compound & symmetry & case & theory & remark & top zone-centre optical mode [1/cm] & observed \\
\hline
ZnCd4SSe4 & No. 44 & shear strain of +4.5% between the [100] and [010] directions & r2SCAN & without LO-TO splitting & 270 & - \\
Ti3Cu2 intermetallic & No. 139 & P = 8 GPa & EAM (force field) & without LO-TO splitting & 320 & - \\
AuCu intermetallic & No. 221 & - & PBEsol & without LO-TO splitting & 188 & - \\
CaMgGa2Al intermetallic & No. 119 & - & PBEsol & without LO-TO splitting & 290 & - \\
Ba4Cd2BiAsSb2 & No. 6 & - & PBEsol & without LO-TO splitting & 164 & - \\
NbCo intermetallic & No. 10 & - & PBEsol & without LO-TO splitting & 239 & - \\
silver copper fluoride AgCuF6 & No. 148 & under biaxial strain of +2.4% in the (11-20) plane, other dimensions fixed & SevenNet-0 (machine-learned potential) & without LO-TO splitting & 403 & - \\
TaNi5 intermetallic & No. 189 & [0001] axis strained uniaxially by -3% & EAM (force field) & without LO-TO splitting & 327 & - \\
Na2CaSnSTe3 & No. 8 & under biaxial strain of +2% in the (100) plane & PBEsol & without LO-TO splitting & 309 & - \\
CdBe3SeTe3 & No. 38 & - & r2SCAN & without LO-TO splitting & 501 & - \\
Ba2AuO2Br & No. 166 & - & r2SCAN & without LO-TO splitting & 586 & - \\
Cd3ZnTe3S & No. 25 & under uniaxial strain of +2% in the [001] direction, other dimensions fixed & PET-OMat-S (machine-learned potential) & without LO-TO splitting & 233 & - \\
TiMo2Sb & P42/mmc & - & HSE06 & without LO-TO splitting & 354 & - \\
K5AuO2Se & No. 123 & - & PBEsol & without LO-TO splitting & 605 & - \\
2H-tungsten disulphide & No. 194 & P = 2 GPa & r2SCAN+D3(BJ) & without LO-TO splitting & 450 & WS2 (P63/mmc) at ambient pressure: highest zone-centre phonon = 438.3 cm⁻¹ (powder, 300 K, infrared reflectance) \\
LaRh2B2O & No. 139 & - & PBEsol & without LO-TO splitting & 666 & - \\
wurtzite indium(III) arsenide & No. 186 & under uniaxial strain of +2% in the [11-20] direction, other dimensions fixed & r2SCAN & without LO-TO splitting & 206 & InAs (P63mc): highest zone-centre phonon = 217.2 cm⁻¹ (nanostructure, 78 K, Raman scattering) \\
Sr4Zn intermetallic & No. 139 & - & r2SCAN & without LO-TO splitting & 113 & - \\
CSi3 & No. 12 & - & GFN1-xTB (tight binding) & without LO-TO splitting & 684 & - \\
TiAl2 intermetallic & No. 180 & same cell size and shape as TiSi2 & r2SCAN & without LO-TO splitting & 441 & - \\
BaSrBiAsO6 & No. 146 & - & r2SCAN & without LO-TO splitting & 689 & - \\
ordered Ge0.25Si0.75 & No. 187 & same cell size and shape as SnSi3 & PET-MAD-S 1.6 (machine-learned potential) & without LO-TO splitting & 441 & Ge0.25Si0.75 (diamond-type random alloy, Fd-3m): highest zone-centre phonon = 502 cm⁻¹ (film, 300 K, Raman scattering) \\
Hf2Mo & I4/mmm & - & PBEsol & without LO-TO splitting & 154 & - \\
Mg2Hg2Se3Te & R3m & +2% biaxial strain in the (11-20) plane & PBEsol & without LO-TO splitting & 292 & - \\
Ge6SiC & P3m1 & -1.5% biaxial strain in the (0001) plane & r2SCAN & without LO-TO splitting & 647 & - \\
post-perovskite magnesium metasilicate & - & - & PBEsol & without LO-TO splitting & 806 & MgSiO3 (R-3): highest zone-centre phonon = 802 cm⁻¹ (powder, 293 K, Raman spectroscopy) \\
LaLu3Se4F4 & No. 44 & - & SevenNet-0 (machine-learned potential) & without LO-TO splitting & 363 & - \\
AlSCl & No. 156 & [1-100] axis strained uniaxially by +0.5% & PET-OMAD-S+D3(BJ) (machine-learned potential) & without LO-TO splitting & 571 & - \\
SnSi8C & R3m & - & PBEsol & without LO-TO splitting & 718 & - \\
MgLu2C2 & P-3m1 & - & PBEsol & without LO-TO splitting & 468 & - \\
Hf4AuC2S & No. 187 & - & MACE-MPA-0 (machine-learned potential) & without LO-TO splitting & 439 & - \\
lanthanum copper oxide LaCuO3 & No. 167 & under uniaxial strain of +2.4% in the [11-20] direction, other dimensions fixed & r2SCAN & without LO-TO splitting & 564 & - \\